Calculated properties

Q: What does r²SCAN give for LaPd2Ge2 (space group I4/mmm) (-4.5% uniaxial strain along [001])?
A: The N(E) within ~0.2 eV of EF is 0.451 states/eV per atom, the energy difference ΔE with respect to the unstrained lattice is 12.40 meV atom⁻¹ and the uniaxial stress σ (positive in tension) is -4.395 GPa.

Q: What does rev-vdW-DF2 give for ordered CrSe0.5Te0.5 (space group P4mm) (+0.8% uniaxial strain along [100])?
A: The N(E) within ~0.2 eV of EF is 0.774 states/eV per atom, the mean carrier speed at the Fermi energy is 2.223 10⁵ m/s, the spin polarization near the Fermi level is 46.10 %, the maximum atom-resolved spin moment is 0.391 Bohr magnetons, the energy difference ΔE with respect to the unstrained lattice is 0.109 meV atom⁻¹ and the uniaxial stress σ (positive in tension) is 0.095 GPa.

Task: estimate the r²SCAN result for RuTiSr2O6 (space group P4/mmm) (+2.4% biaxial strain in the (001) plane, other dimensions held).
Answer: N(E) within ~0.2 eV of EF 0.153 states/eV per atom

In experiments on Co2LaP2 (I4/mmm), the ordered moment is 0.46 μB (single crystal, for Co, 2 K, spontaneous magnetisation per Co).
Q: What does r²SCAN give for ThCr2Si2-type Co2LaP2?
A: The N(E) within ~0.2 eV of EF is 0.590 states/eV per atom, the spin polarization near the Fermi level is 24.50 % and the maximum atom-resolved spin moment is 0.641 Bohr magnetons.

Q: What does GGA-PBEsol give for PtCo2HfSi4 (space group Pm)?
A: The N(E) within ~0.2 eV of EF is 0.443 states/eV per atom.

Task: estimate the GGA-PBE result for SnSTe (space group R3m) (on the lattice of WSTe).
Answer: N(E) within ~0.2 eV of EF 0.541 states/eV per atom and mean carrier speed at the Fermi energy 8.357 10⁵ m/s

Q: What does GGA-PBE give for Cu3PrC2 (space group P6/mmm) (remark: doubtful)?
A: The N(E) within ~0.2 eV of EF is 1.477 states/eV per atom.

Q: What does GGA-PBEsol give for Zr4C3N (space group R-3m) (-1.5% biaxial strain in the (0001) plane)?
A: The N(E) within ~0.2 eV of EF is 0.181 states/eV per atom, the energy difference ΔE with respect to the unstrained lattice is 9.859 meV atom⁻¹ and the mean in-plane stress σ∥ (positive = tensile) is -8.324 GPa.

Q: What does GGA-PBE give for NiCo3Fe4 (space group I4/mmm) (+1.2% biaxial strain in the (100) plane)?
A: The N(E) within ~0.2 eV of EF is 1.050 states/eV per atom, the spin polarization near the Fermi level is -70.03 %, the maximum atom-resolved spin moment is 2.812 Bohr magnetons, the energy difference ΔE with respect to the unstrained lattice is 3.434 meV atom⁻¹ and the mean in-plane stress σ∥ (positive = tensile) is 3.870 GPa.

Q: What does GGA-PBE give for delta-Pd2Al3 (space group P-3m1) (+3% biaxial strain in the (11-20) plane)?
A: The N(E) within ~0.2 eV of EF is 0.242 states/eV per atom.

Q: What does vdW-DF-cx give for Li2CuInAs2 (space group R3m) (at 10 GPa)?
A: The N(E) within ~0.2 eV of EF is 0.027 states/eV per atom.

Q: What does DFT-LDA give for α-MnTe (space group P63/mmc) (-1% biaxial strain in the (0001) plane) (remark: doubtful)?
A: The N(E) within ~0.2 eV of EF is 0.242 states/eV per atom.

Task: estimate the GGA-PBEsol result for HgPbF3 (space group R3c) (on the lattice of CaHgF3).
Answer: N(E) within ~0.2 eV of EF 0.467 states/eV per atom

Task: estimate the GGA-PBE result for a sheet of SnVSe4 (on the lattice of TaSnSe4).
Answer: N(E) within ~0.2 eV of EF 0.512 states/eV per atom

Q: What does GGA-PBE give for WP (space group P-6m2) (at 2.5 GPa)?
A: The N(E) within ~0.2 eV of EF is 0.393 states/eV per atom and the mean carrier speed at the Fermi energy is 6.672 10⁵ m/s.

Task: estimate the GGA-PBE result for Ga8Hf (space group I4/mmm).
Answer: N(E) within ~0.2 eV of EF 0.508 states/eV per atom

Q: What does PBE+D3(BJ) give for 1T-TiSe2 (space group P-3m1) (-1.6% biaxial strain in the (0001) plane)?
A: The N(E) within ~0.2 eV of EF is 0.326 states/eV per atom, the mean carrier speed at the Fermi energy is 4.494 10⁵ m/s, the energy difference ΔE with respect to the unstrained lattice is 4.827 meV atom⁻¹ and the mean in-plane stress σ∥ (positive = tensile) is -2.218 GPa.

Task: estimate the RPBE result for MoVI6 (space group P-31m).
Answer: N(E) within ~0.2 eV of EF 0.553 states/eV per atom, spin polarization near the Fermi level 65.07 % and maximum atom-resolved spin moment 1.836 Bohr magnetons

Task: estimate the r²SCAN result for WSiC2 (space group R3m).
Answer: N(E) within ~0.2 eV of EF 0.381 states/eV per atom and mean carrier speed at the Fermi energy 3.460 10⁵ m/s

As measured, Cu (Fm-3m) has a shear modulus of 46 GPa (99.90% pure), a Young's modulus of 125 GPa (annealed), a C11 of 168.4 GPa (cubic, single crystal, 298 K) and a C12 of 122 GPa (cubic, single crystal, 298 K, adiabatic).
Q: What does GGA-PBEsol give for copper?
A: The N(E) within ~0.2 eV of EF is 0.296 states/eV per atom, the mean carrier speed at the Fermi energy is 10.97 10⁵ m/s, the G_VRH is 59.18 GPa, the isotropic Young's modulus in the Voigt–Reuss–Hill (VRH) scheme is 158.7 GPa, the single-crystal elastic constant C11 is 206.3 GPa and the single-crystal elastic constant C12 is 146.0 GPa.

Task: estimate the GGA-PBE result for BiSbSeTe2 (space group Imm2) (+1.5% uniaxial strain along [100]).
Answer: N(E) within ~0.2 eV of EF 0.642 states/eV per atom, energy difference ΔE with respect to the unstrained lattice 0.089 meV atom⁻¹ and uniaxial stress σ (positive in tension) 0.223 GPa

Task: estimate the GGA-PBE result for Ni3Al4 (space group R-3m).
Answer: N(E) within ~0.2 eV of EF 0.573 states/eV per atom

Q: What does GGA-PBEsol give for D022 tantalum trialuminide (space group I4/mmm) (at 16 GPa)?
A: The N(E) within ~0.2 eV of EF is 0.131 states/eV per atom, the polarization-averaged intraband plasma energy is 2.057 eV, the intraband plasma energy for polarisation parallel to the basal plane is 2.033 eV, the Drude ħω_p (c-axis component) is 2.105 eV, the ρ0λ averaged over transport directions is 52.53 10⁻¹⁶ Ω m² and the basal-plane ρλ is 57.66 10⁻¹⁶ Ω m².

Task: estimate the revPBE result for niobium(III) nitride (space group P6_3mc).
Answer: N(E) within ~0.2 eV of EF 0.300 states/eV per atom and mean carrier speed at the Fermi energy 3.148 10⁵ m/s